Computed values

Compound & Symmetry & Theory & Bandgap (r2SCAN, SOC included) [eV] & observed \\
\hline
C13H10O3 & #2 & r2SCAN + spin-orbit coupling & 3.07 & - \\
Ag5Cl2F3 & #12 & r2SCAN + spin-orbit coupling & 0.59 & - \\
MgIn2F4 & I4/mmm & r2SCAN + spin-orbit coupling & 2.84 & - \\
CaHgCdF6 & P42nm & r2SCAN + spin-orbit coupling & 3.00 & - \\
Be3Cd4Si3O12Te & #218 & r2SCAN + spin-orbit coupling & 3.36 & - \\
AgRbSe & #187 & r2SCAN + spin-orbit coupling & 0.46 & - \\
SnCa3Br8 & #166 & r2SCAN + spin-orbit coupling & 3.31 & - \\
RbNaZnTe2 & C2/c & r2SCAN + spin-orbit coupling & 2.23 & - \\
C9H4S4 & #15 & r2SCAN + spin-orbit coupling & 2.13 & - \\
C20H28Br2N8 & #2 & r2SCAN + spin-orbit coupling & 3.10 & - \\
C4H12AgNSe5 & #9 & r2SCAN + spin-orbit coupling & 1.28 & - \\
K(IF5)2(HF2) & I4/mcm & r2SCAN + spin-orbit coupling & 5.17 & - \\
C13H17N3O & Cc & r2SCAN + spin-orbit coupling & 4.54 & - \\
PbLi2GeTe4 & #8 & r2SCAN + spin-orbit coupling & 0.66 & - \\
Cs2ZrI2Br4 & I4/mmm & r2SCAN + spin-orbit coupling & 2.26 & - \\
potassium tetraamidozincate & #2 & r2SCAN + spin-orbit coupling & 2.54 & - \\
ScCoBa3O6 & #167 & r2SCAN + spin-orbit coupling & 2.33 & - \\
YAg2KCl6 & #146 & r2SCAN + spin-orbit coupling & 3.07 & - \\
CeSe2Br2 & #12 & r2SCAN + spin-orbit coupling & 0.52 & - \\
C2H7ClN4S & #14 & r2SCAN + spin-orbit coupling & 3.14 & - \\
PtCs2I2Cl4 & #139 & r2SCAN + spin-orbit coupling & 0.12 & - \\
ScBaKF6 & #163 & r2SCAN + spin-orbit coupling & 7.43 & - \\
ZrNb3O6 & R-3 & r2SCAN + spin-orbit coupling & 1.22 & - \\
AgLa3SiTe7 & #173 & r2SCAN + spin-orbit coupling & 1.06 & - \\
Rb4TlLa3S8 & R-3m & r2SCAN + spin-orbit coupling & 0.73 & - \\
barium titanium sulfide & #62 & r2SCAN + spin-orbit coupling & 0.24 & BaTiS3 (quasi-1D hexagonal, P63cm): band gap 0.35 eV (polarised infrared transmission) \\
SrTe2 & I4/mcm & r2SCAN + spin-orbit coupling & 0.49 & - \\
Tl3IrF6 & Immm & r2SCAN + spin-orbit coupling & 1.54 & - \\
Rb3LaAc2Te6 & C2/m & r2SCAN + spin-orbit coupling & 1.88 & - \\
C22H10Br2F4 & P-1 & r2SCAN + spin-orbit coupling & 2.64 & - \\
NbLiRb2S4 & #2 & r2SCAN + spin-orbit coupling & 2.64 & - \\
Rb2(OH)I & P21/m & r2SCAN + spin-orbit coupling & 3.92 & - \\